DFT results

Within r2SCAN meta-GGA, Sr2ZnO2Cl2 (C2/m, no. 12) is found to have a hole mass (harmonic mean over directions) of 2.359 m_e. corundum-type Ir2O3 was studied in DFT (PBEsol) (remark: without LO-TO splitting), where its top optical phonon equals 621 cm⁻¹. Within SevenNet-l3i5 (machine-learned potential), CsMgAuSe2 (P2/c, no. 13) is found to have an energy of formation of -0.99 eV per atom. VPtAl2 (P4/mmm) was studied in r²SCAN+SOC, where its density of states within about 0.2 eV of the Fermi level equals 0.587 states/eV per atom and its mean Fermi velocity equals 3.691 10⁵ m/s. Within HSE06 hybrid DFT, MgYPdAg (F-43m, no. 216) is found to have a volume of 20.3 Å³ per atom. Within DFT (PBEsol), LaYCu2Al6 (Amm2, no. 38) (using the LaYCu2In6 cell parameters) is found to have a lowest optical phonon at the zone centre (negative if imaginary) of 56.23 cm⁻¹. La2InCd (P4/mmm, no. 123) was studied in SCAN+rVV10, where its density of states within about 0.2 eV of the Fermi level equals 1.012 states/eV per atom and its mean Fermi velocity equals 2.576 10⁵ m/s. Within DFT (PBEsol), CsKRb2Mg4Sb4 (I4mm) is found to have a lowest optical phonon at the zone centre (negative if imaginary) of 56.59 cm⁻¹. Within PET-OMat-S (machine-learned potential), La3Y3Mg2InAl3 (Imm2, no. 44) is found to have a shear modulus (Hill average) of 28.89 GPa, a Young's modulus (Hill average) of 72.04 GPa, a highest zone-centre vibration of the computed cell of 220.1 cm⁻¹, an energy of mixing from LaYInAl and LaYMgAl in the F-43m structure of -1.359 meV/atom, a Poisson's ratio (Hill average) of 0.247 and a longitudinal speed of sound in a polycrystal of 4.255 km/s. Within r2SCAN meta-GGA, Na2PbI4 (Cmmm, no. 65) (+2.4% biaxial strain in (001), no Poisson relaxation) is found to have a mean distance to the nearest neighbour of 3.263 Å, a shortest distance from Na to its first shell of neighbours of 3.281 Å and a longest distance from Na to its first shell of neighbours of 3.337 Å. Within v2-sregTM, BaSr3Sb2O (I4mm, no. 107) is found to have a hole mass (harmonic mean over directions) of 0.280 m_e. Within vdW-DF, Mg6S5Te (Cm) is found to have a mean electron mass of 0.26 electron masses. Within DFT (PBEsol), LiScAuTl (F-43m) is found to have a volume of 18.0 Å³ per atom. Mg3BN3 (P4/mmm, no. 123) (uniaxial strain ε = +2.4% along [110]) was studied in MS1, where its volume equals 10.8 Å³ per atom. In experiments on unstrained Mg3BN3 (P63/mmc), the volume is 12.46 Å³/atom (diffraction). Within DFT (PBEsol), LiNbO3-type ZnSnO3 (R3c) (+1% biaxial strain in the (11-20) plane) (remark: doubtful) is found to have a static permittivity of 17.2. Within r²SCAN+rVV10, Hf3TiSe5Te3 (P3m1, no. 156) (at 4 gigapascals) is found to have a volume of 24.0 Å³ per atom.